MACE-MPA-0 (machine-learned potential) gives Ga<sub>3</sub>TlS<sub>4</sub> (I422) a cell volume per atom of 23.3 Å^3/atom.
PET-OMat-S (machine-learned potential) gives CaMg2Ag4 (I4/mmm) a cell volume per atom of 20.9 Å^3/atom.
PET-OMat-S (machine-learned potential) gives Bi<sub>3</sub>Pt<sub>2</sub>Mg<sub>8</sub> (Cmmm) a cell volume per atom of 24.4 Å^3/atom.
MACE-MPA-0+D3(BJ) (machine-learned potential) gives HgCd<sub>3</sub>MgSeTe<sub>4</sub> (Cm) a cell volume per atom of 33.6 Å^3/atom.
r2SCAN gives rubidium metavanadate (Pbcm) a cell volume per atom of 17.2 Å^3/atom. Measurements on RbVO3 (Pbcm) find a volume of 17.18 Å³/atom (diffraction).
Stillinger-Weber (force field) gives Cd<sub>4</sub>S<sub>3</sub>Te (Cm) a cell volume per atom of 26.9 Å^3/atom.
PET-OMAD-S (machine-learned potential) gives AgAuHf (P4/nmm) a cell volume per atom of 18.2 Å^3/atom.
PBEsol gives Ta<sub>6</sub>NbHfC<sub>4</sub> (Cm) a cell volume per atom of 13.9 Å^3/atom.
MACE-MPA-0 (machine-learned potential) predicts that Cu<sub>2</sub>Ni<sub>3</sub>Ir (P-3m1) has a cell volume per atom of 11.9 Å^3/atom.
PET-OMAD-S (machine-learned potential) predicts that TiCaN<sub>2</sub> (Pmmn) has a cell volume per atom of 13.1 Å^3/atom. In the lab, it shows a volume of 13.41 Å³/atom (293 K, diffraction).
SevenNet-l3i5 (machine-learned potential) gives SnSrS<sub>2</sub> (P2<sub>1</sub>/m) a cell volume per atom of 27.2 Å^3/atom.
r2SCAN predicts that ZnAgPdBa (R3m) has a cell volume per atom of 24.8 Å^3/atom.